DFT results

formula  symmetry  system  functional  volume [A^3/atom]  measured
Pt7S8Sn8Tc  P1, #1  -  r2SCANh  19  -
Hf3Mn2Ga6  Pmmn  -  r²SCAN  16  volume = 16.38 Å³/atom (diffraction)
Ca4MgAl2Si3O14  P1  -  r2SCAN+rVV10  12  -
Mg5Ag3  I4/mcm  -  PBEsol  19  -
C4Ga4Si  P63mc, #186  -  r²SCAN  12  -
CaCr4C4  I4/m  -  revTPSS  11  -
BiMo6O72Y35  P1, #1  -  r²SCAN  14  -
Al32C  P-43m, #215  spin-unpolarized  r²SCAN  16  -
Ca3Pd2Sn2  Pbcm, #57  -  r²SCAN  25  -
Cr7Nb6  R-3m, #166  -  r²SCAN  15  -
AsBaLi2  Pmmn, #59  -  r2SCAN+rVV10  24  -
NaAgO  I4/mmm  -  r²SCAN  17  volume = 17.43 Å³/atom (diffraction)
BiCu3S4  Pmn21  -  r²SCAN  20  -
CaCd2Pd  Pnma, #62  -  r²SCAN  22  -
Ca2O10Si2TiZr  P-1, #2  -  r2SCAN+rVV10  12  -
hP12-B2W  -  -  r²SCAN  9  volume = 8.91 Å³/atom (diffraction)
KAu3Ge  P4/nmm  -  r²SCAN  23  -
PbZrO4  Cmmm  -  r2SCAN+rVV10  13  -
Mg7NbO16  R3, #146  -  r²SCAN  10  -
N16NbY7Zr8  P-1, #2  -  r²SCAN  13  -
CoCs2O4Si  I-4, #82  -  r2SCAN+U  17  CoCs2O4Si (Cmc21): volume = 18.46 Å³/atom (diffraction)
Al2Li2SSe3  C2, #5  -  r²SCAN  22  -
Pb2Y  I4/mmm, #139  -  r²SCAN  29  Pb2Y (Cmcm): volume = 27.77 Å³/atom (diffraction)
As2CaPt2Zr  P63/mmc, #194  -  r²SCAN  20  -
CGaMo2 MAX phase  -  -  r²SCAN  13  -
O10Sr4Ti3  I4/mmm, #139  -  r2SCAN+rVV10  13  -
neodymium iron garnet (Fe5Nd3O12)  -  -  r2SCAN+U  13  volume = 12.60 Å³/atom (293 K, diffraction)
Bi17O36TiY6  P1, #1  -  r²SCAN  17  -
Co2InZr2  P4/mbm, #127  -  r²SCAN  17  -
Mn2O5Sr2  Pbam, #55  -  r²SCAN  12  volume = 12.58 Å³/atom (diffraction)
CuHf4Rh  Cmmm, #65  -  r2SCAN+rVV10  18  -
GdSb2O4I  P21/c  -  r²SCAN  19  -